First-principles data

MgZn2Se3 in P-3m1, trigonal
functional: vdW-DF-cx
formation enthalpy: -0.76 eV per atom

Y9Al3SO2 in P-3m1, trigonal, -0.75% uniaxial deformation along [0001]
functional: r²SCAN
cell parameter a: 6.873 Å
cell length c: 8.340 Å
theoretical density: 4.599 g cm⁻³
mean nearest-neighbour distance: 2.586 Å
shortest bond length from Al to its first coordination sphere: 3.400 Å
largest Al–ligand distance in the first coordination shell: 3.439 Å

Mg2MnCdSeTe3 in Pm, monoclinic, lattice parameters set to Mg2CdHgSeTe3 values
functional: GGA-PBEsol
net magnetization: 0.62 μB per atom

PdHgIn4 in Imma, orthorhombic
functional: PET-MAD-S 1.6 (machine-learned potential)
formation enthalpy: -0.26 eV per atom

BaPdSn3 in I4mm, tetragonal
functional: MS1
remark: doubtful: it includes the strain energy of another functional's geometry
formation enthalpy: -0.74 eV per atom

Mg4Sc6HfZr in I4/mmm, tetragonal, (001)-plane biaxial strain: -1%
functional: HSE
electronic density of states near the Fermi level (within about 0.4 eV): 0.725 states/eV per atom
ΔE vs. the undeformed cell: 1.014 meV per atom
average in-plane stress (tensile positive): -0.603 GPa

Ba2PtO2F2 in I4/mmm, tetragonal, (110)-plane biaxial strain: -3.6%
functional: MACE-MPA-0 (machine-learned potential)
ΔE vs. the undeformed cell: 17.05 meV per atom
average in-plane stress (tensile positive): -4.428 GPa

U2NiZnSn2 in P-6m2, +2% biaxial strain in the (0001) plane
functional: vdW-DF-cx
net magnetization: 0.86 μB per atom

Pd2Fe3Ni2 in R3m, rhombohedral
functional: SevenNet-0 (machine-learned potential)
isotropic shear modulus μ (Hill approximation): 39.03 GPa
VRH Young's modulus: 105.6 GPa
elastic tensor component C11: 186.2 GPa
elastic tensor component C12: 82.17 GPa
elastic tensor component C13: 54.73 GPa
elastic tensor component C33: 349.7 GPa

rutile VO2 in P4_2/mnm, tetragonal, magnetic moments in a 90° spiral
functional: GGA-PBEsol
mean nearest-neighbour distance: 1.907 Å

VRh in Cmmm, orthorhombic, (001)-plane biaxial strain: -1%
functional: r²SCAN
volume per atom: 13.3 Å³/atom
experiment: unstrained VRh (P4/mmm): volume = 13.58 Å³/atom (diffraction)

Cu2HgSnSe4 in Amm2, orthorhombic
functional: GGA-PBEsol
electronic density of states near the Fermi level (within about 0.4 eV): 0.325 states/eV per atom
energy relative to the I-42m ordering: 42.54 meV per atom

HfTi3O8 in P422, tetragonal
functional: r2SCAN+SOC
volume per atom: 9.9 Å³/atom

Pt4AuNi5 in P4/mmm, tetragonal
functional: PBEsol+DMFT
largest screened d-shell local moment in the paramagnetic phase: 0.349 Bohr magnetons
largest unscreened (instantaneous) d-shell local moment: 1.067 Bohr magnetons
quasiparticle mass enhancement: 1.756

C5H13N3O3 in P-1, -1% biaxial strain in the (001) plane
functional: r2SCAN+D3(BJ)
remark: doubtful
harmonic average of the effective mass of holes over crystal directions: 8.356 m₀

SrGeS2O8 in R-3m, rhombohedral
functional: mBJ
computed electronic band gap: 5.13 eV

HfZrTi2Se8, sheet, uniaxial strain of +1% in the sheet plane, transverse to the shortest primitive vector, no Poisson relaxation
functional: N12-SX
computed electronic band gap: 0.66 eV

ZnPd2In in Fm-3m, cubic
functional: WC
computed electronic band gap: 0.00 eV

MgZnO2 in C2/m, monoclinic
functional: r²SCAN
volume per atom: 9.5 Å³/atom

AlBiS in Cmc21, -2% biaxial strain in the (001) plane
functional: LDA
computed electronic band gap: 0.00 eV

Sc4RuPd2Zn in R-3m
functional: GGA-PBEsol
elastic tensor component C33: 188.5 GPa
elastic tensor component C44: 48.90 GPa
Poisson's ratio (Hill): 0.318
longitudinal wave speed c_L in a polycrystal: 5.203 km/s
polycrystalline shear wave velocity: 2.688 km/s
elastic-constant Debye temperature T_D: 347.3 K

Ba2TiSnS6 in P4mm, -1.6% biaxial strain in the (001) plane
functional: LDA
remark: doubtful: it relaxed to a cell whose proportions differ from the given one's by over 8%
volume per atom: 23.4 Å³/atom

Ca2PdAu3Ga2 in P3m1, trigonal
functional: LAK
electronic density of states near the Fermi level (within about 0.2 eV): 0.442 states/eV per atom

MgCN2 in I-42d, tetragonal
functional: r²SCAN
computed lowest direct band-gap energy E_dir: 4.871 eV